Calculated properties

## orthorhombic Sn<sub>2</sub>GeSiO<sub>8</sub> [Cmm2, no. 35], (010) biaxial strain, ε = -1.5%
PBE results
longest distance from Ge to its first shell of neighbours: 1.954 Å
strain normal to the (010) plane: 0.553 %

## SnZnMgGeO6 [R3]
RPBE results
mean electron effective mass: 0.26 electron masses

## orthorhombic GaAlNSb [Pmm2, no. 25]
r²SCAN results
volume: 18.4 Å³ per atom

## Al3GaN4 [P3m1]
HSE06@PBE results
calculated band gap: 4.46 eV
expt.: Al0.75Ga0.25N (alloy, wurtzite, P63mc): band gap = 5.25 eV (film, 300 K, deep-UV photoluminescence)

## Hf<sub>2</sub>TiSnS<sub>8</sub>, freestanding sheet, both in-plane lattice constants changed by +1.6%
PBE results
ionization potential: 6.40 eV

## hexagonal Na<sub>2</sub>LiSbO<sub>4</sub> [P-6m2, no. 187]
SevenNet-0 (machine-learned potential) results
shear modulus (Hill average): 12.53 GPa
Young's modulus (Hill average): 34.89 GPa
elastic constant C11: 98.79 GPa
elastic constant C12: 93.49 GPa
elastic constant C13: 27.09 GPa
elastic constant C33: 54.64 GPa

## tetragonal NaLaMoO<sub>5</sub> [P4/nmm, no. 129]
PBEsol results
mean electron effective mass: 6.45 electron masses

## AlBP2 [P3m1]
r²SCAN results
volume: 15.9 Å³ per atom

## orthorhombic Mn<sub>3</sub>Fe<sub>3</sub>Ga<sub>2</sub> [Amm2, no. 38], (010) biaxial strain, ε = +1.5%
PBEsol results
volume: 11.6 Å³ per atom

## triclinic FeCoC<sub>2</sub>O<sub>6</sub> [P-1, no. 2]
PBE+U results
largest spin moment on one atom: 3.770 μB

## tetragonal B<sub>2</sub>PN [P-4m2, no. 115], (001) biaxial strain, ε = -2.4%
PBE results
lowest optical phonon at the zone centre (negative if imaginary): 414.2 cm⁻¹

## orthorhombic NbZrTi<sub>2</sub>Si<sub>8</sub> [Amm2, no. 38]
PBEsol results
volume: 14.7 Å³ per atom